Pb4Ta5Te2Se8 [R3m] by r²SCAN+rVV10 (remark: the magnetic order is undecided) => largest atomic magnetic moment 0.07 μB, magnetization 0.00 T, absolute DOS spin polarization at E_F 0.0 %, energy advantage of parallel spin alignment over the best alternative arrangement 2 meV per magnetic atom
MgGeO3 [R32] by DD-r²SCANH with spin-orbit coupling => calculated band gap E_g 6.5 eV [measured: MgGeO3 (Pbca): optical gap = 5.68 eV (polycrystal, 295 K, diffuse reflectance)]
uranium technetium carbide (UTc3C) [Pm-3m] by r²SCAN, for the best-conducting or the mean polarisation (remark: above a zero of ε1 at 0.48 eV that is too damped to count) => ħω_p of the lowest plasmon (most conductive polarisation or polarisation average) 12.94 eV
zinc-blende HgSe [F-43m] by PBEsol => volumetric mass density 8.05 g cm⁻³, electronic density of states at the Fermi level N(E_F) 0.01 per eV per atom [measured: density = 8.266 g/cm³ (tiemannite)]